Calculations on InCu2ScO4 (C2/m, No. 12) (+1.2% biaxial strain parallel to (100)) with SevenNet-0 (machine-learned potential) yield a volume of 14 Å³ per atom.

Calculations on TaSi3C2Ge2 (P3m1, No. 156) with RPBE (remark: doubtful: it includes the strain energy of another functional's geometry) yield an energy of formation of 0.2 eV per atom.

With CHGNet 0.3.0 (machine-learned potential), we obtain for Li2SnMoO6 (R3) an elastic constant C11 of 127.0 GPa, an elastic constant C12 of 69.89 GPa, an elastic constant C13 of 11.40 GPa, an elastic constant C33 of 63.90 GPa and an elastic constant C44 of 3.09 GPa.

With DFT-r2SCAN, we obtain for manganese dioxide (P42nm, No. 102) (-1.5% biaxial strain parallel to (001)) a largest spin moment on one atom of 2.695 μB and a mean in-plane stress, positive in tension of -6.920 GPa. When unstrained MnO2 (rutile, P42/mnm) is measured, the ordered moment is 2.34 μB (for Mn, neutron scattering).

With PBE+U, we obtain for Ga3Ir2Gd (Cmcm, No. 63) a net moment of 0.0 μB per atom.

Calculations on Zn2Na2CTe (Pmm2, No. 25) with DFT-PBEsol yield a lattice constant a of 3.817 Å, a lattice constant b of 4.599 Å, a lattice constant c of 7.108 Å, a density of 4.210 g/cm³ and a mean distance to the nearest neighbour of 2.374 Å.

With rev-vdW-DF2, we obtain for PbSiCSn (P3m1) an energy of formation of 0.5 eV per atom.

Calculations on MnLi2F4 (Cmmm, No. 65) with DFT-PBEsol (remark: without LO-TO splitting) yield a top optical phonon of 511 cm⁻¹.

With DFT-PBEsol, we obtain for Zn3HgS2Te2 (P3m1, No. 156) an energy of formation of -0.4 eV per atom.

Calculations on PtSnS4 (C2/m, No. 12) (-1.5% biaxial strain parallel to (001)) with optB88-vdW (remark: doubtful) yield a hole mass (harmonic mean over directions) of 0.572 m_e.

Calculations on zirconium nitride (P63/mmc, No. 194) with DFT-PBEsol (remark: doubtful) yield a density of states within about 0.2 eV of the Fermi level of 0.410 states/eV per atom and a mean Fermi velocity of 6.327 10⁵ m/s.

With DFT-HSE06, we obtain for a two-dimensional crystal of VBiBr6 (+2% uniaxial strain along the shortest lattice vector) a net moment of 0.2 μB per atom.

With PET-OMat-S (machine-learned potential), we obtain for NbTaS8 (P422, No. 89) a volume of 19 Å³ per atom.

Calculations on a sheet of VS2 with LDA (VWN) yield a net moment of 0.2 μB per atom.

With DFT-PBE, we obtain for Al2TeO6 (Cmmm) an energy relative to the P42/mnm order of 77.98 meV/atom and a hole mass (harmonic mean over directions) of 2.621 m_e.

Calculations on indium(III) oxide (C2/m, No. 12) with DFT-PBEsol yield a mean electron mass of 0.15 electron masses. As measured, In2O3 (Ia-3) has an electron mass of 0.3 m_e (density-of-states).